Ti4N5 [I4/m, tetragonal], ion: Ti, by: vacancy, directions: 1 | a learned potential (on structures that it relaxed and DFT didn't) | ML-potential V_Ti hopping barrier E_mig for the easiest percolating pathway: 2.49 eV
Mo5GdO8 (010) surface [P2_1/c, monoclinic] | r2SCAN+U | adsorption energy of atomic hydrogen on a surface anion: -0.62 eV
AlFeZr [Amm2, orthorhombic] | r2SCAN, harmonic | lowest zone-centre optical mode frequency calculated with r2SCAN (negative if imaginary): 102 cm-1 | highest zone-centre mode frequency from r²SCAN, neglecting LO–TO splitting: 463 cm-1 | lowest r2SCAN vibrational frequency among modes that double the unit cell (negative for an imaginary mode): 57 cm-1 | largest imaginary phonon frequency (r2SCAN, given as negative, 0 if none): 0 cm-1 | highest r2SCAN phonon frequency: 464 cm-1 | first moment of the normalized r2SCAN phonon density of states: 211 cm-1
Al4CdAs4Se (11-23) surface [R3m, rhombohedral] | r2SCAN+rVV10 (remark: may be polar) | surface energy σ: 0.97 J m⁻²
Sb17S27 [P1, triclinic] | r2SCAN | V/N: 27.4 Å^3/atom
Nb2TaC3 [C2/m, monoclinic], isolated Si solute atom | PBEsol | C-site substitutional solution enthalpy of Si: 3.29 eV | enthalpy of solution of Si substituting for C at the solubility limit: 3.82 eV | misfit volume of substitutional silicon on the carbon sublattice: 10.6 Å³
Hf9S17 [P3m1, trigonal] | r2SCAN | mass density: 5.67 g/cm^3 | cohesive energy (E_coh): 5.85 eV/atom | Fermi-level density of states: 0.35 per eV per atom
hafnon (HfSiO4) | r2SCAN | direction-averaged CLTE at 300 K (full QHA with r2SCAN): 2.8 ppm/K | absolute ratio of negative- to positive-Grüneisen mode contributions to thermal expansion at 300 K, calculated with r²SCAN: 15 %; vs lab value: linear thermal expansion coefficient = 2.77 10⁻⁶/K (polycrystal, 298 K, high-temperature XRD)
Mo2GaLiO8 (10-1) surface [P-1, triclinic] | band alignment (HSE06, as a correction to r2SCAN+rVV10) (remark: about 0.5 eV more on a face of like energy) | HSE06 valence band offset (hole barrier) from CdTe at the most stable surface: 3.48 eV
Na2SiAs2 [Ibam], (010) surface, atoms: as cut | band alignment in G0W0 (on r2SCAN's bands) | G₀W₀ ionisation potential (IP): 4.28 eV | E_vac − E_CBM (G_0W_0): 2.57 eV
BeHg7Cu16Ge8S32 [Cm, monoclinic] | r2SCANh | theoretical band gap Eg: 1.17 eV
CsK3 [P63/mmc], (10-12) surface | r2SCAN+rVV10 | vacuum work function: 2.21 eV
InRb [R-3m, rhombohedral] | r2SCAN (remark: the magnetic order is undecided) | net spin moment: 0.04 μB/atom
Ti3InN2 [P6_3/mmc, hexagonal] | r2SCAN | shear modulus: 119 GPa | Young's modulus: 293 GPa
BiScCa [P4/nmm, tetragonal] | r2SCAN | formation energy per atom: -0.79 eV/atom
Cs10As2S8ICl3 [Cm, monoclinic] | HSEsol | net spin moment: 0.00 μB/atom